Formula	Symmetry	System	Functional	Remark	Result	experimental value
Hf2Co3Fe	R-3m	-	PBEsol	-	volumetric mass density 12.46 g cm⁻³; avg. NN distance rNN 2.509 angstrom; a-axis length 4.859 angstrom; c 11.53 angstrom; mean distance d_avg of the 6 nearest atoms from the Co site 2.413 angstrom	-
YSc2Pb4	Immm	-	HSE06	-	ΔEf -0.34 eV atom⁻¹	-
V11Ni	Immm	-	optB88-vdW	-	D(E) averaged from about 0.4 eV below to about 0.4 eV above EF 1.253 states/eV per atom	-
C2H6Zn	P21/c	at 3 GPa	HSE06+BSE	-	EB of the lowest-lying direct exciton 0.884 eV; optical gap (lowest bright exciton) 4.793 eV; refractive index at 589 nm including excitonic effects 1.978	-
Pt5GeP	P4/mmm	on the lattice of Pt5SnP	WC	-	D(E) averaged from about 0.2 eV below to about 0.2 eV above EF 0.458 states/eV per atom	-
Co4In3Sn3	P2/c	-	HSE06	-	atomic volume 17.1 Å3/atom	-
C12H30I4N2	C2/m	at 3 GPa	HSE06	doubtful	harmonic average of the effective mass of holes over crystal directions 2.853 m_e	-
MgFe2O3	Immm	on the lattice of MgCu2O3	N12	-	D(E) averaged from about 0.4 eV below to about 0.4 eV above EF 0.580 states/eV per atom; degree of spin polarisation around EF -71.77 %; largest local spin magnetic moment μ_spin 3.480 μ_B	-
TiMnPt2	P4/mmm	-	RPA@PBEsol	doubtful: it includes the strain energy of another functional's geometry	ΔEf -0.79 eV atom⁻¹	-
Sn3HfSSe7	Cm	-	rVV10	-	atomic volume 26.6 Å3/atom	-
Na2MgSnS4	I-42m	-	DSH	-	calculated VBM–CBM gap 3.85 eV	-
ScVO3	Pnma	+1% uniaxial strain along [010]	HSE06	-	a-axis length 5.413 angstrom; cell parameter along the b axis 7.515 angstrom; c 5.036 angstrom; volumetric mass density 4.665 g cm⁻³; avg. NN distance rNN 1.985 angstrom; min. O–1NN distance 1.942 angstrom	ScVO3 (Pnma): a = 5.401, b = 7.501, c = 5.071 Å (295 K, on the paper's own axes)
MnTeS2	R-3m	-	PBEsol	-	D(E) averaged from about 0.2 eV below to about 0.2 eV above EF 0.701 states/eV per atom; average vF 3.867 10⁵ m/s; degree of spin polarisation around EF -39.68 %; largest local spin magnetic moment μ_spin 2.060 μ_B; MCA energy density (+ easy axis, − easy plane) -1.137 MJ/m³; orbital magnetic moment of the most magnetic element 0.012 μ_B	-
PdNiCuSn	Pmmm	+3.6% shear strain between [001] and [010]	r2SCAN	without LO-TO splitting	highest optical phonon frequency at Γ 226 cm-1	-
IrGe	Pnma	-	optB88-vdW	-	atomic volume 16.4 Å3/atom	volume = 15.37 Å³/atom (diffraction)
K2VCl5Br	I4mm	on the lattice of Tl2VCl5Br	PBEsol	-	magnetic moment 0.11 μB per atom	-
Mg2As2O7	C2/m	on the lattice of Mg2Ta2O7	HSE06	-	calculated direct band gap 4.303 eV; median photon energy of the optical transitions 11.44 eV	-
AuZn2Pd	P4/mmm	-	PBEsol	-	volumetric mass density 12.41 g cm⁻³; avg. NN distance rNN 2.640 angstrom; a-axis length 3.076 angstrom; c 6.140 angstrom; mean distance d_avg of the 8 nearest atoms from the Pd site 2.617 angstrom	-
MnFe8Ni3	Pmmm	at 7.5 GPa	PBEsol	-	magnetic moment 2.03 μB per atom	-
CaMgGe	P-62m	+0.8% uniaxial strain along [0001]	PBE0	doubtful: the run may have ended in a false, metastable or unconverged electronic or spin state	calculated VBM–CBM gap 0.27 eV	-
MoSiGe	P3_212	-1.5% biaxial strain in the (11-20) plane	r2SCAN	-	strain energy 9.868 meV atom⁻¹; avg. in-plane stress (+ = tension) -7.508 GPa	-
GeS2	P42/nmc	-	r2SCAN+D3(BJ)	-	G_VRH 19.21 GPa; VRH-averaged elastic modulus E 48.43 GPa; elastic constant C11 156.2 GPa; elastic constant C12 -3.05 GPa; elastic constant C13 12.38 GPa	GeS2 (amorphous): shear modulus = 8.9 GPa, Young's modulus = 20 GPa
anti-NiAs-type NbN	-	+3% uniaxial strain along [11-20]	r2SCAN	-	atomic volume 10.8 Å3/atom	unstrained NbN (P63/mmc): volume = 10.55 Å³/atom (diffraction)
Mo2PdNiSi2	F-43m	-	PBEsol	-	calculated VBM–CBM gap 0.00 eV	-